CsIrTe₂ in P-3m1; DFT-r2SCAN; volume: 31.2 A^3/atom
RbTlTeSe4 in Cm; MGGAC; theoretical VBM–CBM gap: 1.41 eV
S₂Se₂SnV in P-3m1; rVV10; K_0: 39 GPa
hexagonal-diamond Ge in P63/mmc, +1.5% shear strain between [0001] and [11-20]; BEEF-vdW; frequency of the lowest Γ-point optical mode (negative values denote imaginary frequencies): 63.02 cm^-1
Hg₃MgSe₂Te₂ in Cmm2; DFT-r2SCAN; theoretical minimum direct band gap: 0.254 eV
HRhS₂ in Pmn2₁; rVV10; volume: 16.3 A^3/atom
IrN₂SnSr₂ in Pmmm; SCAN+rVV10; DOS within ~0.2 eV of E_F: 0.244 states/eV per atom
Ag₂CoS₄Sn in I-42m, biaxial ε_∥ = -1.6%, (100) plane; DFT-PBEsol; theoretical VBM–CBM gap: 0.00 eV
AuBiO₂ in C2/m; DFT-HSE06; CBM effective mass: 0.34 m_0
ZrPt2Se6 in P-3m1, at 8 GPa; rVV10; volume: 20.6 A^3/atom
Ca2AgCuP2 in P-6m2; DFT-HSE06; frequency of the lowest Γ-point optical mode (negative values denote imaginary frequencies): 74.88 cm^-1
CoTaO3 in R-3; DFT (LDA); magnetic moment per atom: 0.40 μB per atom
CdZnSSe in R3m, -3% uniaxial strain along [0001]; WC; theoretical VBM–CBM gap: 0.61 eV [observed: Cd0.5Zn0.5S0.5Se0.5 (wurtzite, P63mc): band gap 2.43 eV (film, 300 K, optical transmission)]
YPdSi2 in R-3m; vdW-DF3-opt1; E_f: -0.78 eV atom⁻¹
AuGaMgY in F-43m; DFT-r2SCAN; DOS within ~0.2 eV of E_F: 0.285 states/eV per atom; average v_F: 9.593 10⁵ m/s; direction-averaged Drude plasma frequency: 5.946 eV; ρ_0λ averaged over transport directions: 13.84 10⁻¹⁶ Ω m²
K₂LiNaSSe in Pmm2; DFT-r2SCAN; E_f: -1.33 eV atom⁻¹
RhTiZn in P4mm; DFT-PBEsol; volume: 14.3 A^3/atom
GaMnSn in I4mm; DFT-r2SCAN; DOS within ~0.4 eV of E_F: 0.504 states/eV per atom; max. atomic spin moment m_s: 3.896 Bohr magnetons
ordered HfTe₀.₅Se₀.₅ in Imma; HSE06+D3(BJ) (remark: doubtful: it relaxed to a cell whose proportions differ from the given one's by over 8%); volume: 20.7 A^3/atom
TiMoSi in P4/nmm; DFT (LDA); DOS within ~0.2 eV of E_F: 0.647 states/eV per atom
MgPdTe in F-43m; PET-MAD-S 1.6 (machine-learned potential) (remark: without LO-TO splitting); highest phonon wavenumber at q = 0 (without LO–TO splitting): 188 cm^-1
full-Heusler Co₂ScSn, at a pressure of 5 GPa; DFT-r2SCAN; magnetic moment per atom: 0.28 μB per atom [observed: Co2ScSn (Fm-3m) at ambient pressure: saturation moment per atom 0.255 μB (at 4.2 or 5 K)]
GeMg₂SiSr₂ in P4mm, -2.25% uniaxial deformation along [110], cell otherwise fixed; DFT-PBEsol; DOS within ~0.2 eV of E_F: 0.114 states/eV per atom; energy difference ΔE with respect to the unstrained lattice: 3.942 meV per atom; σ (uniaxial, tension positive): -2.270 GPa
Rh₂RuSc₃ in P-3m1; DFT-PBEsol; DOS within ~0.4 eV of E_F: 0.378 states/eV per atom; excess enthalpy over a mechanical mixture of Pm-3m ScRh and Pm-3m ScRu: -33.42 meV per atom; Hill-averaged shear modulus G_H: 69.63 GPa; aggregate Young's modulus Y (VRH): 181.9 GPa; highest Gamma-point phonon wavenumber of the calculated cell: 260.5 cm^-1; Poisson's ratio (Voigt–Reuss–Hill average): 0.306
BaFeP₂Rh in I-4m2, +0.5% strain applied along the [001] axis; DFT-PBEsol; DOS within ~0.2 eV of E_F: 0.444 states/eV per atom; energy difference ΔE with respect to the unstrained lattice: 0.156 meV per atom; σ (uniaxial, tension positive): 0.522 GPa
PtSe₆Sn₂ in P-31m; r2SCAN+rVV10; frequency of the lowest Γ-point optical mode (negative values denote imaginary frequencies): 55.79 cm^-1
GaIn₃N₅Y in R3m; evGW0@r2SCAN; theoretical VBM–CBM gap: 0.79 eV
AgCoGaSSe₂ in P1; PBEsol+SOC (remark: not the ground state); theoretical VBM–CBM gap: 0.00 eV
Al2PSb in Pmc21, +2.4% uniaxial strain along [001], other dimensions held; DFT-r2SCAN (remark: without LO-TO splitting); highest phonon wavenumber at q = 0 (without LO–TO splitting): 400 cm^-1
Ca₆S₆Se₂Sn in Fm-3m; rev-vdW-DF2; CBM effective mass: 0.31 m_0
ordered In₀.₅Ga₀.₅Bi in P3m1; DFT-HSE06 (remark: without LO-TO splitting); highest phonon wavenumber at q = 0 (without LO–TO splitting): 181 cm^-1
KAg3SnSe4 in P-43m; r2SCAN+D3(BJ)-ATM; m_h* (harmonic average over directions): 0.768 m_0